DFT results

| Crystal | Symmetry | System | Method | Remark | Result | measured |
|---|---|---|---|---|---|---|
| Co2IrGd2Ge5 | Ima2 | - | PBE+U | - | largest local spin magnetic moment μ_spin 6.900 Bohr magnetons | - |
| Fe2AsBr | R-3m | - | GGA-PBEsol | doubtful | largest local spin magnetic moment μ_spin 1.975 Bohr magnetons | - |
| AlMn2La7 | P4/mbm | - | GGA-PBE | - | largest local spin magnetic moment μ_spin 2.970 Bohr magnetons | - |
| SnCoGd | Pnma | - | PBE+U | - | largest local spin magnetic moment μ_spin 6.950 Bohr magnetons | - |
| nickelous bromide | - | two-dimensional (2D) nanosheet | GGA-PBE | - | largest local spin magnetic moment μ_spin 1.415 Bohr magnetons | - |
| FeAgF4 | Cmmm | -1% strain applied along the [100] axis | PBE+U | - | largest local spin magnetic moment μ_spin 4.277 Bohr magnetons; E_strained − E_unstrained 0.417 meV atom⁻¹; σ (uniaxial, tension positive) -0.922 GPa | - |
| alpha-manganous sulfide | - | external pressure of 3 GPa | HSEsol | not the ground state | largest local spin magnetic moment μ_spin 4.496 Bohr magnetons | MnS (α, Fm-3m) at ambient pressure: ordered moment = 5 μB (for Mn, low temperature, neutron diffraction) |
| Bi2MnP2I2 | R-3m | (0001) biaxial strain, ε = -1.5% | LDA | - | largest local spin magnetic moment μ_spin 3.910 Bohr magnetons; E_strained − E_unstrained 3.323 meV atom⁻¹; average of the two in-plane principal stresses (tension taken as positive) -1.354 GPa | - |
| MnCa3O4 | C2/m | (010) biaxial strain, ε = -0.5% | LDA+U | - | largest local spin magnetic moment μ_spin 4.574 Bohr magnetons; E_strained − E_unstrained 0.526 meV atom⁻¹; average of the two in-plane principal stresses (tension taken as positive) -1.382 GPa | - |
| Sr4Ni6TeO16 | Fmm2 | - | r²SCAN | - | largest local spin magnetic moment μ_spin 1.810 Bohr magnetons | - |
| bismuth manganese trioxide | R3m | - | r²SCAN+rVV10 | - | largest local spin magnetic moment μ_spin 3.778 Bohr magnetons | BiMnO3 (monoclinic perovskite, C2): ordered moment = 3.2 μB (for Mn, 20 K, neutron powder diffraction) |
| cubic FeKRb2F6 | - | - | WC | - | largest local spin magnetic moment μ_spin 4.173 Bohr magnetons | - |
| MnAg2Sn | Fm-3m | - | GGA-PBEsol | - | largest local spin magnetic moment μ_spin 3.855 Bohr magnetons | - |
| perovskite RbMnF3 | Pm-3m | - | r²SCAN0 | - | largest local spin magnetic moment μ_spin 4.644 Bohr magnetons | - |
| nickelous chloride | C2/m | - | rev-vdW-DF2 | not the ground state | largest local spin magnetic moment μ_spin 1.421 Bohr magnetons | NiCl2 (R-3m): ordered moment = 2.11 μB (for Ni) |
| NiLaBaO4 | Cmcm | - | r²SCAN | - | largest local spin magnetic moment μ_spin 1.090 Bohr magnetons | - |
| ordered Sr0.5Ca0.5FeO3 | P4/mmm | - | LAK | - | largest local spin magnetic moment μ_spin 3.502 Bohr magnetons | - |
| Fe3InO6 | R3 | (0001) biaxial strain, ε = -1.5% | LDA | - | largest local spin magnetic moment μ_spin 3.719 Bohr magnetons | - |
| scacchite (manganous chloride) | - | - | LDA | not the ground state | largest local spin magnetic moment μ_spin 4.449 Bohr magnetons | - |
| dipotassium hexachlororhenate | Fm-3m | lattice fixed to that of K2ReBr6 | GGA-PBE | - | largest local spin magnetic moment μ_spin 2.353 Bohr magnetons | - |
| V3Se4S2 | - | two-dimensional (2D) nanosheet, lattice fixed to that of Sn3Se4S2 | PW91 | - | largest local spin magnetic moment μ_spin 1.435 Bohr magnetons | - |
| MnTiO4 | Pmn21 | - | GGA-PBEsol | not the ground state | largest local spin magnetic moment μ_spin 2.413 Bohr magnetons | - |
| Mn9Mg3O16 | C2 | - | PBE+U | - | largest local spin magnetic moment μ_spin 4.550 Bohr magnetons | - |
| Bi2FeAlO6 | R3 | - | HSE06 | - | largest local spin magnetic moment μ_spin 4.192 Bohr magnetons | - |